DFT results

Compound	Symmetry	Case	experiment	Method	Remark	V/N [Å^3/atom]
Y2InP	R-3m	-	-	SevenNet-l3i5 (machine-learned potential)	-	26
NbTaSi	Fmmm, orthorhombic	-	-	HISS	-	16
Ir2HfMg	Fm-3m, cubic	-	-	r²SCAN	-	16
cubic antiperovskite Ca3SiO	-	-	Ca3SiO (Pnma): volume 20.98 Å³/atom (diffraction)	SevenNet-l3i5 (machine-learned potential)	-	21
CuAu-ordered CuGaS2	P-4m2	-	CuGaS2 (I-42d): volume 18.75 Å³/atom (diffraction)	GGA-PBEsol	-	18
Zn6SSeTe4	P3m1, trigonal	-	-	r²SCAN	-	26
Rh3Ta	P6_3/mmc, hexagonal	-	Rh3Ta (Pm-3m): volume 14.38 Å³/atom (diffraction)	GGA-PBEsol	-	14
ZnO2	Pa-3	+1% biaxial strain in the (110) plane	-	GGA-PBEsol	-	10
TiZnF6	Fm-3m, cubic	-	-	GGA-PBEsol	-	15
SnZnHfSc	P4mm, tetragonal	-	-	rev-vdW-DF2	-	20
Tl2Ga2AlAs5	R3m	-	-	HSE	-	26
Sn2Cu2Sr	C2/m, monoclinic	-1% uniaxial strain along [001]	-	r²SCAN	-	22
BiAlBa2O6	Fm-3m, cubic	-	-	SevenNet-0 (machine-learned potential)	-	14
AlGaAg2O4	Pnnm, orthorhombic	-	-	PET-OMAD-S (machine-learned potential)	-	11
ZrCaN2	R-3m, rhombohedral	+1% biaxial strain in the (0001) plane	-	GGA-PBEsol	-	13
Cu3Hg2S3Te2	R3m, rhombohedral	-	-	vdW-DF3-opt1	-	23
ordered Ge0.4Sn0.6	R3m, rhombohedral	+3% biaxial strain in the (0001) plane	-	LC-ωPBE	-	29
AgCu3	Cmmm, orthorhombic	-	-	DFT-LDA	-	12
AuPt4	I4/m, tetragonal	-	-	HISS	doubtful: it relaxed to a cell whose proportions differ from the given one's by over 8%	16
In3GaAlN5	R3m	-3% biaxial strain in the (10-10) plane	-	PET-OMat-S (machine-learned potential)	-	14
Al5N2PAs2	R3m, rhombohedral	at 4 GPa	-	GGA-PBEsol	-	16
PdPbS4	C2/m	-	-	rVV10	-	22
CoWZrSi2	I-4m2, tetragonal	+1.5% biaxial strain in the (110) plane	-	HSE	doubtful	16
Al	Cmcm, orthorhombic	-	Al (Fm-3m): volume 16.60 Å³/atom (diffraction)	PET-OMAD-S (machine-learned potential)	-	17
CaZnAs	C2/m	-	-	HISS	-	23
MnBa2TeO6	Fm-3m, cubic	-	volume 13.91 Å³/atom (diffraction)	r²SCAN	not the ground state	14
beta-AlCo	-	-	-	EAM (force field)	-	13
Ba3P2O2S6	P-3m1, trigonal	-	-	r²SCAN+rVV10	-	24
NiAs-type BeTe	P63/mmc	-	-	PET-OMat-S (machine-learned potential)	-	20
defect chalcopyrite Ga2ZnS4	I-4, tetragonal	-	-	PBEsol+D3	-	20
CuV3	Cmmm, orthorhombic	-	-	PET-OMAD-S (machine-learned potential)	-	12
Mg2Zn2SeTe3	R3m, rhombohedral	-	-	PET-MAD-S 1.6 (machine-learned potential)	-	29